DFT results

monoclinic La8IrAl2 intermetallic (C2/m, no. 12) was studied in r2SCAN, where its main component Vzz of the EFG tensor at Ir equals 22.4 ×10²¹ V/m², its quadrupole asymmetry parameter for iridium equals 0.12, its magnitude of e²qQ/h at the Ir site equals 442 MHz and its max. NQR freq. (Ir) equals 222 MHz.
Al5As3S3 (Pmm2) was studied in r2SCAN, where its refractive index for light polarized along the a axis equals 2.502, its refractive index for light polarized along the b axis equals 2.417 and its refractive index nc (E ∥ c) equals 2.476.
Within r2SCAN with HSE06 band edges, N on O's site in CaSnO3 (Pnma) (site 8d at 0.2 0.55 0.7, in the growth that favours it most) is found to have a defect formation energy at the valence band maximum (q = +2) of 0.20 eV.
The H vacancy in α-Hf(HPO4)2·H2O (4e Wyckoff site, (x, y, z) = (0.33, 0.77, 0.33)) was studied in r2SCAN+rVV10 with HSE06 band edges, where its unpaired-spin count for q = +2 equals 1 and its unpaired-spin count for q = +1 equals 0.00.
Within r2SCAN, tetragonal BaCa2Pt2 intermetallic (I4/mmm, no. 139) is found to have a main component Vzz of the EFG tensor at Pt of -17.5 ×10²¹ V/m² and a quadrupole asymmetry parameter for platinum of 0.00.
orthorhombic lanthanum iridium telluride La4IrTe3 (Cmmm, no. 65) was studied in r2SCAN+rVV10, where its main component Vzz of the EFG tensor at Ir equals -40.7 ×10²¹ V/m², its quadrupole asymmetry parameter for iridium equals 0.22, its magnitude of e²qQ/h at the Ir site equals 803 MHz and its max. NQR freq. (Ir) equals 405 MHz.
Within r2SCAN+rVV10, AgPuI4 (P2/m) is found to have a convex hull distance ΔE_hull of 26 meV atom⁻¹.
Within r2SCAN, monoclinic Co6Ni3Ir intermetallic (P21/m, no. 11) is found to have a main component Vzz of the EFG tensor at Ir of 2.32 ×10²¹ V/m², a quadrupole asymmetry parameter for iridium of 0.14, a magnitude of e²qQ/h at the Ir site of 45.8 MHz and a max. NQR freq. (Ir) of 23.0 MHz.
Within HSE06+SOC, monoclinic ordered ZnSnSb1.5P0.5 (C2, no. 5) is found to have an intrinsic thermopower along the most conductive direction at 300 K of 15 uV/K.
hexagonal La3MnBi5 intermetallic (P63/mcm, no. 193) was studied in r2SCAN+SOC, where its MAE per unit volume equals -4.58 MJ/m³ and its magneto-crystalline anisotropy energy E_MCA equals -7.7 meV per magnetic atom.
orthorhombic GeO2 (Ama2, no. 40) (300 K) was studied in r2SCAN, where its phonon thermal conductivity along the a axis equals 6.4 W m-1 K-1, its lattice thermal conductivity κl in the b direction equals 5.6 W m-1 K-1 and its κL,c equals 12 W m-1 K-1. When GeO2 (P42/mnm) is measured, the thermal conductivity is 52.9 W/(m K) (film, 1100 nm, along c, 300 K, time-domain thermoreflectance).
Within r2SCAN, cubic TiMn intermetallic (Fd-3m, no. 227) is found to have an orbital-resolved DOS at EF for Ti 3d (eV⁻¹ per Ti atom) of 0.86 and an orbital-resolved DOS at EF for Mn 3d (eV⁻¹ per Mn atom) of 0.34.